Formula  Space group  Case  expt.  Theory  V/N [A^3/atom]
ordered ZnS0.75Se0.25  P3m1, No. 156  -  -  PBEsol  20
PtCs2I6  Fm-3m, No. 225  -  volume = 40.73 Å³/atom (diffraction)  PBEsol  40
WMoN2  P-3m1  -2% biaxial strain in the (0001) plane  -  PBEsol  10
In2O3  P3121, No. 152  +0.5% biaxial strain parallel to (11-20)  unstrained In2O3 (R-3c): volume = 12.61 Å³/atom (diffraction)  r2SCAN  12
WSnO5  Pmn21, No. 31  at p = 6 GPa  -  PBEsol  14
NbHfCN  P4/mmm, No. 123  +0.5% biaxial strain parallel to (001)  -  SevenNet-0 (machine-learned potential)  12
inverse perovskite SnCa3O  -  -  volume = 22.59 Å³/atom (diffraction)  WC  22
BiLiCs2Br6  P4/mmm, No. 123  -  -  PBEsol  36
ordered Si0.5Sn0.5  C222, No. 21  -  -  PBE  22
Pd  Fm-3m, No. 225  -  volume = 14.75 Å³/atom (diffraction)  PET-MAD-S 1.6 (machine-learned potential)  15
Sc4InBN6  P3m1  -  -  MACE-MPA-0 (machine-learned potential)  14
Sn2AlPtLa2  Imm2, No. 44  -  -  PBE  27
Ni3Ga  Pm-3m  -  -  LDA  11
Ta4PI  P4mm, No. 99  -  -  rev-vdW-DF2  20
ordered MoS1.5Te0.5  P-6m2, No. 187  -2% biaxial strain parallel to (0001)  -  PBE+D3(BJ)  18
La2RuBiO6  R3, No. 146  at p = 7.5 GPa  -  PET-OMat-S (machine-learned potential)  14
C3Si  P-4m2, No. 115  +1% biaxial strain parallel to (001)  -  PET-OMAD-S (machine-learned potential)  8
SrCaTi2O6  I-42m  -3% biaxial strain in the (001) plane  -  rigid-ion Morse (force field)  11
SnHfO4  Cmmm, No. 65  uniaxial strain ε = -2.4% along [100]  -  PET-OMAD-S (machine-learned potential)  12
rocksalt HgSe  -  -  HgSe (F-43m): volume = 28.07 Å³/atom (diffraction)  PET-OMat-S (machine-learned potential)  25
Zn2MgO3  Cm, No. 8  -  -  rigid-ion Morse (force field)  12
Ge9Si5  R3m  -  -  GFN1-xTB (tight binding)  23
SnGe2  Pnnm  -  -  PBEsol  24
Ti6WTaC8  P2/m, No. 10  uniaxial strain ε = -2.25% along [010]  -  MACE-MPA-0 (machine-learned potential)  10